Computed values

When W2Mo2Ir3Pt in Cmm2, #35 is calculated with r2SCAN, the density of states within about 0.2 eV of the Fermi level is 0.513 states/eV per atom.
We ran PBEsol on Gd6As2PSb3 in C2/m, #12 and found that its volume is 26.4 Å³/atom.
When C15 LaRh2 is calculated with vdW-DF3-opt1, the volume is 18.5 Å³/atom. In experiments on LaRh2 (Fd-3m), the volume is 18.49 Å³/atom (diffraction).
When LiIn5 in P4/mmm is calculated with PBEsol, the bulk modulus is 40 GPa.
When Na3HgF6 in R3, #146 (at 8 GPa) is calculated with r2SCAN (remark: without LO-TO splitting), the top optical phonon is 458 cm-1.
We ran PBEsol on TaPd in P4/nmm, #129 and found that its energy of formation is -0.38 eV/atom.
We ran PET-MAD-S 1.6 (machine-learned potential) on Ag2HfCl6 in R-3 and found that its bulk modulus is 16 GPa.
When ordered Mg0.5Cd0.5S in P-4m2, #115 (-3.6% biaxial strain in the (001) plane) is calculated with PBEsol, the volume is 23.0 Å³/atom.
When NaIrTe2 in R3m, #160 is calculated with r2SCAN, the volume is 25.9 Å³/atom.
We ran r2SCAN on La3ScS4 in Pm-3m, #221 and found that its density is 5.094 g/cm³, its mean distance to the nearest neighbour is 2.886 Å, its lattice constant a is 5.772 Å, its mean distance from Sc to its 6 nearest neighbours is 2.886 Å and its mean distance from La to its 6 nearest neighbours is 2.886 Å.
When Ni2CuSi in I4/mmm, #139 is calculated with vdW-DF-cx, the theoretical band gap is 0.00 eV.
We ran PBEsol on Ti3Ir2AuGa2Al in Amm2, #38 and found that its elastic Debye temperature is 380.2 K.
We ran SevenNet-l3i5 (machine-learned potential) on CaPtSn in P4/nmm and found that its energy of formation is -0.82 eV/atom.
We ran r2SCAN on VFeRhPt in Pmmm, #47 (remark: doubtful) and found that its density of states within about 0.2 eV of the Fermi level is 0.503 states/eV per atom, its mean Fermi velocity is 3.946 10⁵ m/s, its spin polarisation near the Fermi level is -75.16 % and its largest spin moment on one atom is 3.146 μB.
When Cd2Zn3S2Te3 in R3m is calculated with r2SCAN (remark: without LO-TO splitting), the top optical phonon is 313 cm-1.
When B3As2Sb in I-4m2, #119 is calculated with OFR2, the volume is 15.2 Å³/atom.
We ran r2SCAN on Ti2Pt2GeSn in R3m, #160 and found that its hole mass (harmonic mean over directions) is 0.691 m_e.
When W2IrCu in Fmmm is calculated with HSE06, the density of states within about 0.4 eV of the Fermi level is 0.668 states/eV per atom.
When RbHgScF6 in P312, #149 (-2.4% uniaxial strain along [11-20]) is calculated with PBEsol, the volume is 19.1 Å³/atom.
We ran r2SCAN on La3Y3Li3Mg2Al in Imm2, #44 (on the lattice of La3Y3Zn3Mg2Al) and found that its mean distance to the nearest neighbour is 3.200 Å and its mean distance from the Li site to its 14 nearest neighbours is 3.465 Å.
When NaSnS2 in R-3m, #166 is calculated with HSE06, the energy of formation is -0.70 eV/atom.
When Cs2RbKCl4 in P2/m, #10 is calculated with PBEsol+SOC, the theoretical band gap is 4.73 eV.
When ordered InAs0.625Sb0.375 in R3m, #160 is calculated with HISS, the theoretical band gap is 0.00 eV.
When Ca2In3GaTe8 in Pm is calculated with PBEsol, the lowest optical phonon at the zone centre (negative if imaginary) is 28.03 cm⁻¹.